Calculated properties

Formula & Space group & Functional & Volume per atom [Å^3/atom] & experimental value \\
\hline
HfTiPd & I4mm & r²SCAN & 18 & - \\
Cu$_{5}$Ga$_{6}$ & Immm & r²SCAN & 14 & - \\
C$_{23}$H$_{16}$ & P2$_{1}$ & r2SCAN+rVV10 & 9 & volume = 9.70 Å³/atom (100 K, diffraction) \\
AcSeF & P6$_{3}$/mmc & r²SCAN & 23 & - \\
CaIn$_{2}$S$_{4}$ & Imma & r²SCAN & 24 & CaIn2S4 (Fd-3m): volume = 22.33 Å³/atom (diffraction) \\
BaZnBiSb & I4/mmm & r2SCAN+rVV10 & 31 & - \\
K$_{2}$TlWBr$_{8}$ & P-1 & r2SCAN+U+rVV10 & 33 & - \\
SrAg$_{3}$Ge & P4/nmm & r²SCAN & 22 & - \\
RaCdAs2O7 & P-1 & r²SCAN & 15 & - \\
Au$_{6}$AlGe & I4/mmm & r²SCAN & 18 & - \\
NaCaBiCl$_{6}$ & P-31c & r2SCAN+rVV10 & 28 & - \\
Zr$_{4}$SiTe$_{2}$ & I4/mcm & r²SCAN & 22 & - \\
Rb$_{3}$MoCl$_{6}$ & P-31c & r2SCAN+U+rVV10 & 35 & - \\
CsNdMgTe$_{3}$ & Cmcm & r2SCAN+rVV10 & 39 & - \\
monoclinic K₃Dy₂ErO₆ & #12 & r²SCAN & 16 & - \\
C$_{5}$H$_{11}$NO$_{2}$S & P2$_{1}$ & r2SCAN+rVV10 & 9 & volume = 9.02 Å³/atom (diffraction) \\